Simulation summary

wurtzite InAs, +0.5% biaxial strain in the (11-20) plane by DFT-PBEsol -> V/N 28.4 Å^3/atom; vs experiment: unstrained InAs (F-43m): volume 27.79 Å³/atom (diffraction)
GeSi7 (space group Amm2), -0.5% biaxial strain in the (100) plane by PET-MAD-S 1.6 (machine-learned potential) -> V/N 20.3 Å^3/atom
Y4FeGa12 (space group Im-3m) by DFT-PBE -> V/N 18.8 Å^3/atom; vs experiment: volume 18.48 Å³/atom (298 K, diffraction)
LaYTa2O8 (space group C2) by DFT-PBEsol -> V/N 12.8 Å^3/atom